Simulation summary

CrMn$_{4}$In (No. 186) | PBE | maximum atom-resolved spin moment: 2.130 Bohr magnetons
Gd3Pd2Si3 (Cmcm) | PBE+U | maximum atom-resolved spin moment: 6.970 Bohr magnetons
Bi$_{2}$FeAlO$_{6}$ (No. 25), (001) plane strained biaxially by +2% | r2SCAN+rVV10 (remark: not the ground state) | maximum atom-resolved spin moment: 4.060 Bohr magnetons
VCuCl$_{2}$F (No. 12), P = 1.5 GPa | HSE06 | maximum atom-resolved spin moment: 2.637 Bohr magnetons
Cu2CoSnS4 (Fmm2) | PBE | maximum atom-resolved spin moment: 2.071 Bohr magnetons
Na$_{2}$Co$_{5}$Si$_{4}$O$_{14}$ (No. 2) | r2SCAN | maximum atom-resolved spin moment: 2.700 Bohr magnetons
LiFeOF$_{2}$ (No. 15) | PBE+U | maximum atom-resolved spin moment: 4.360 Bohr magnetons
BaLaFe$_{2}$O$_{6}$ (No. 155) | HSE06 | maximum atom-resolved spin moment: 3.749 Bohr magnetons
YBiCr$_{2}$O$_{6}$ (No. 146), with the lattice vectors of BiSbCr$_{2}$O$_{6}$ | rVV10+U | maximum atom-resolved spin moment: 2.990 Bohr magnetons
Ce$_{2}$SnS$_{5}$ (No. 55), (100) plane strained biaxially by +0.5% | LDA | maximum atom-resolved spin moment: 0.618 Bohr magnetons | total energy per atom referenced to zero strain: 0.402 meV/atom | mean in-plane stress (negative in compression): 0.805 GPa; vs experiment: unstrained Ce2SnS5 (Pbam): ordered moment = 1.15 μB (for Ce, in the basal plane, 1.8 K, SQUID magnetometry)
Tl6FeO4 (P63mc) | PBE+U | maximum atom-resolved spin moment: 4.160 Bohr magnetons
nickelous bromide (NiBr$_{2}$), two-dimensional crystal | PBE | maximum atom-resolved spin moment: 1.415 Bohr magnetons
BaNi3Mn4O12 (R-3) | r2SCAN | maximum atom-resolved spin moment: 3.760 Bohr magnetons
Mn4Co3AgO12 (R-3) | r2SCAN | maximum atom-resolved spin moment: 3.440 Bohr magnetons
DyNbO4 (I41/amd) | PBEsol | maximum atom-resolved spin moment: 4.840 Bohr magnetons
KYCu2O4 (Amm2) | LDA (remark: doubtful) | maximum atom-resolved spin moment: 0.445 Bohr magnetons